Computed values

compound, space group, system, functional, remark, result, experiment
CuAu-ordered Ga0.5Al0.5N, "P-4m2, tetragonal", -1% uniaxial strain along [001], r²SCAN, -, "E_strained − E_unstrained 0.585 meV/atom; σ (uniaxial, tension positive) -1.718 GPa", -
RuCo2NiSi8, Cm, at 8 GPa, PBEsol, -, electronic density of states near the Fermi level (within about 0.4 eV) 0.331 states/eV per atom, -
BaPbTiSnO6, F-43m, +1.2% uniaxial strain along [001], PBE, -, calculated minimum direct energy gap 2.676 eV, -
ordered Ge0.4Si0.6O2, "C2, monoclinic", +1% biaxial strain in the (001) plane, HSE06@PBE, -, calculated band-gap energy 6.2 eV, -
MgCrAs, Pnma, -, PBE, -, highest spin moment of any atom 2.890 μ_B, -
ordered Si0.5Ge0.2Sn0.3, "R3m, rhombohedral", -1.5% biaxial strain in the (0001) plane, PBEsol, doubtful, electronic density of states near the Fermi level (within about 0.2 eV) 0.178 states/eV per atom; E_strained − E_unstrained 5.302 meV/atom, -
Hg2BeTe3, "P3m1, trigonal", -, MACE-MPA-0 (machine-learned potential), -, frequency of the lowest Γ-point optical mode (negative values denote imaginary frequencies) 21.42 cm-1, -
NiHgO4, "Amm2, orthorhombic", -, PBEsol, -, electronic density of states near the Fermi level (within about 0.2 eV) 0.480 states/eV per atom; spin polarization P close to the Fermi level -11.51 %; highest spin moment of any atom 0.092 μ_B, -
RbClF2, R-3m, -, PET-MAD-S 1.6 (machine-learned potential), -, ΔE_f -1.8 eV per atom, -
ordered Sc0.75In0.25N, "Cmmm, orthorhombic", +2% uniaxial strain along [001], GW (G0W0 from PBE), -, calculated minimum direct energy gap 1.652 eV, -
Dy3Fe6Ga2, Im-3m, -, PBE, -, ΔE_f -0.2 eV per atom, -
In6GaP7, "R3m, rhombohedral", -, SevenNet-0 (machine-learned potential), -, frequency of the lowest Γ-point optical mode (negative values denote imaginary frequencies) 31.87 cm-1, -
Li2NbBiO6, "R3, rhombohedral", -, MACE-MPA-0 (machine-learned potential), without LO-TO splitting, highest optical phonon frequency at Γ 675 cm-1, -
InGaAlN3, "P3m1, trigonal", -, PBEsol, -, frequency of the lowest Γ-point optical mode (negative values denote imaginary frequencies) 87.51 cm-1, -
scheelite SrWO4, -, -, PBE0@PBE, -, calculated minimum direct energy gap 6.961 eV, -
ordered AlP0.25Sb0.5As0.25, "Pmm2, orthorhombic", at 4 GPa, PBE, -, calculated minimum direct energy gap 0.618 eV, -
B2 MnPd, Pm-3m, -, LDA (VWN), -, calculated band-gap energy 0.0 eV, "MnPd (P4/mmm): band gap = 0 eV (metallic, no gap)"
L11 NiCu, R-3m, -, vdW-DF-C09, doubtful: it includes the strain energy of another functional's geometry, ΔE_f 0.0 eV per atom, -
LuAu2, "I4/mmm, tetragonal", -, TPSS, -, electronic density of states near the Fermi level (within about 0.2 eV) 0.326 states/eV per atom, -
NbWMoC3, P-6m2, P-6m2 order with 0% unlike pairs, PBE, doubtful, energy relative to the ordered P3m1 structure 10.38 meV/atom, -
wurtzite GaN, P63mc, at 1.5 GPa, GW (G0W0 from PBE), -, calculated band-gap energy 2.5 eV, GaN (P63mc) at ambient pressure: band gap = 3.39 eV (300 K)
Mn2RuPtP2, Pmn21, -, r²SCAN, doubtful: it includes the strain energy of another functional's geometry, ΔE_f -0.6 eV per atom, -
BaPbZr2O6, "P4/mmm, tetragonal", -, HSE03, -, calculated band-gap energy 4.4 eV, -
Fe2PdNi, P4/mmm, "+3% biaxial strain in the (001) plane, other dimensions held", PBEsol, -, electronic density of states near the Fermi level (within about 0.2 eV) 0.696 states/eV per atom; spin polarization P close to the Fermi level -54.84 %; highest spin moment of any atom 2.821 μ_B; E_strained − E_unstrained 28.15 meV/atom; average of the two in-plane principal stresses (tension taken as positive) 11.64 GPa, -
V2TaNbO8, Imm2, spins ferromagnetic, r²SCAN, doubtful: it includes the strain energy of another functional's geometry, ΔE_f -2.8 eV per atom, -
ordered Sn0.25Si0.75O2, "Imm2, orthorhombic", -, mBJ, -, harmonic mean of the directional hole effective masses 1.614 m_e, -
PbB2SiO6, "R-3, rhombohedral", -, MACE-MPA-0 (machine-learned potential), -, B_0 143 GPa, -
monoclinic ZnWO4, -, "+1% biaxial strain in the (001) plane, other dimensions held", PBE, -, electron band mass 1.25 m_e, -
Hf3Sn2Se6Te4, "P3m1, trigonal", -, PBE+D3(BJ), -, calculated band-gap energy 0.0 eV, -
corundum-type In2O3, R-3c, +2.25% uniaxial strain along [11-20], PBEsol, -, mean atomic volume 13 Å³/atom, unstrained In2O3 (R-3c): volume = 12.61 Å³/atom (diffraction)
3R-MoSSe, "R3m, rhombohedral", -, rev-vdW-DF2, -, mean atomic volume 19 Å³/atom, -
Na2BaMgPNO8, "P3, trigonal", -, rev-vdW-DF2, -, electron band mass 0.57 m_e, -